ordered Al0.375In0.375Ga0.25N (Cm); revPBE+D3(BJ) (remark: doubtful: it includes the strain energy of another functional's geometry); E_f: -0.54 eV atom⁻¹
scandium aluminate (ScAlO3) (R32); DFT-PBEsol; static εr: 16.1
ordered HfPtS3.5Se0.5 (P1), neutral Hf_i, 24-atom cell; HSE06@PBE; calculated max. energy gap near EF: 0.770 eV; calculated ε(lowest unoccupied) − ε(highest occupied): 0.770 eV
chalcopyrite copper gallium selenide; GLLB-SC; calculated lowest direct bandgap: 1.036 eV [expt.: band gap 1.68 eV (chalcopyrite, 300 K)]
diamond cubic Si (Fd-3m), (111) surface, 9.4 Å film, hydrogen-capped; SCAN; electron affinity: 3.64 eV
GaAlP2 (P3m1), (11-20) surface, 9.6 Å film; DFT-r2SCAN; average distance from each atom to its closest neighbor: 2.330 Å; film thickness measured between the outermost atomic centers: 8.036 Å; smallest interatomic separation: 2.286 Å
antimony triselenide (Sb2Se3) (Pnma), free-standing 2D crystal, 2 layers; PBE0@PBE; ionization potential: 5.60 eV [expt.: Sb2Se3 (orthorhombic, Pbnm setting, Pnma): ionisation energy 5.13 eV ((100) face, XPS valence band edge and secondary electron cut-off)]
SC16 gallium(III) arsenide, neutral V_Ga, 32-atom cell; DFT-PBE; average outward displacement of the defect's nearest neighbors: -0.010 Å; maximum atomic displacement in the host lattice: 0.446 Å
ordered Hf0.5Ti0.5VO4 (Cm); PBEsol+U; max. atomic spin moment ms: 1.011 μ_B
Al2PSb (C2); DFT-PBE; Voigt–Reuss–Hill shear modulus: 36.15 GPa; Young's modulus E in the Hill approximation: 91.00 GPa
Ge3SSeTe (Cm), P substituting for Se, 1 in 4; DFT (LDA); calculated max. energy gap near EF: 0.370 eV; calculated ε(lowest unoccupied) − ε(highest occupied): 0.000 eV
Al3ScO6 (R3), F_O (site 1 of 2), 1 in 24; r2SCAN+rVV10; total spin magnetic moment of the cell: 1 μ_B; max. atomic spin moment ms: 0.217 μ_B